{"compound": "Lu2Y3P4", "space_group": "R-3m", "method": "r2SCAN+rVV10", "formation energy [eV per atom]": -1.61}
{"compound": "NiAgF3", "space_group": "P-31m, no. 162", "method": "r2SCAN+U", "density [g/cm³]": 5.27, "energy above competing phases [meV/atom]": 116}
{"compound": "Cr(SO4)(OH)", "space_group": "Cc", "method": "DFT (PBE)", "density [g/cm³]": 3.14, "energy above competing phases [meV/atom]": -1, "cohesive energy [eV/atom]": 4.59}
{"compound": "Lu2Si2O7", "space_group": "C2/m", "method": "DFT (PBE)", "formation energy [eV per atom]": -3.19}
{"compound": "MoO8P2", "space_group": "P1, no. 1", "system": "element: Li", "method": "r2SCAN+U", "mean binding energy of Li in the voids [eV per atom]": 4.15, "mean voltage on filling with Li [V]": 4.15, "swelling on filling with Li [%]": -1.2, "Li atoms taken up per formula unit": 1, "energy above rivals once filled with Li [meV per atom]": 41}
{"compound": "Sm2Sr3Si3O12", "space_group": "Ia-3d, no. 230", "method": "DFT (r2SCAN)", "volume [Å³ per atom]": 13.7}
{"compound": "U2Ca4O9", "space_group": "Cc, no. 9", "method": "DFT (r2SCAN)", "net magnetic moment [μB per atom]": 0.00}
{"compound": "YbCuSb", "space_group": "P63/mmc", "method": "DFT (r2SCAN)", "formation energy [eV per atom]": -0.78}
{"compound": "KNiCl3", "space_group": "Pnma", "method": "r2SCAN+U", "density [g/cm³]": 3.04, "energy above competing phases [meV/atom]": 38}
{"compound": "Lu2Ca2O5", "space_group": "R-3m, no. 166", "method": "DFT (r2SCAN)", "formation energy [eV per atom]": -3.52}
{"compound": "Mo3Se4", "space_group": "P6_3/m, no. 176", "method": "derived from a Pourbaix diagram (r2SCAN, with tabulated energies of ions and oxides)", "largest driving force per Mo atom to decompose in water at pH 0 from −0.2 to 0.2 V [eV]": 0.92}
{"compound": "Cu7Na2S8", "space_group": "R-3m, no. 166", "method": "DFT (r2SCAN)", "density [g/cm³]": 4.30, "energy above competing phases [meV/atom]": 12, "cohesive energy [eV/atom]": 3.59, "states at Fermi level [per eV per atom]": 0.41}
{"compound": "Pd2SeS4", "space_group": "Cmcm, no. 63", "method": "r2SCAN+rVV10", "density [g/cm³]": 5.09, "energy above competing phases [meV/atom]": 66, "cohesive energy [eV/atom]": 3.64}
{"compound": "Tl2GeF6", "space_group": "Fm-3m", "method": "hybrid DFT (HSE06)", "theoretical band gap [eV]": 6.03}
{"compound": "Ti2MgO4", "space_group": "I4_1/a, no. 88", "method": "r2SCAN+U", "spin polarisation of a current along its best direction [%]": 0.0, "largest altermagnetic splitting [eV]": 0.00, "mean altermagnetic splitting [eV]": 0.000, "lead of the best altermagnetic order over the best other [meV per magnetic atom]": -2.3}
{"compound": "LaCoSn2", "space_group": "Cmcm", "method": "DFT (r2SCAN)", "density [g/cm³]": 7.71, "cohesive energy [eV/atom]": 4.29}
{"compound": "CsFeS2", "space_group": "Immm", "method": "r2SCAN+rVV10", "volume [Å³ per atom]": 28.3, "lab value": "volume = 28.79 Å³/atom (diffraction)"}
{"compound": "CrNa2O3", "space_group": "Fddd, no. 70", "method": "DFT (r2SCAN)", "largest atomic moment [μB]": 1.68, "magnetisation [T]": 0.00, "lead of parallel spins over the best other order [meV per magnetic atom]": -14}
{"compound": "manganese(III) oxide hydroxide (MnO(OH))", "space_group": "Fdd2, no. 43", "method": "r2SCAN+U", "net magnetic moment [μB per atom]": 0.00}
{"compound": "V4C2N", "space_group": "P4_122, no. 91", "system": "compare: mixture", "method": "RPBE", "band gap in RPBE [eV]": 0.00}
{"compound": "PdMn2YO6", "space_group": "Immm, no. 71", "method": "DFT (r2SCAN)", "largest atomic moment [μB]": 2.90, "magnetisation [T]": 0.00, "size of the spin polarisation at Fermi level [%]": 0.0, "lead of parallel spins over the best other order [meV per magnetic atom]": -29}
{"compound": "CrLa2O2Br4", "space_group": "P-1, no. 2", "method": "r2SCAN+U", "volume [Å³ per atom]": 27.3}
{"compound": "Mn5Ge3N8", "space_group": "P222_1, no. 17", "method": "DFT (r2SCAN)", "net magnetic moment [μB per atom]": 0.19}
{"compound": "Sn2Cu2ZrMg", "space_group": "I-42d, no. 122", "method": "DFT (PBE)", "volume [Å³ per atom]": 20.3}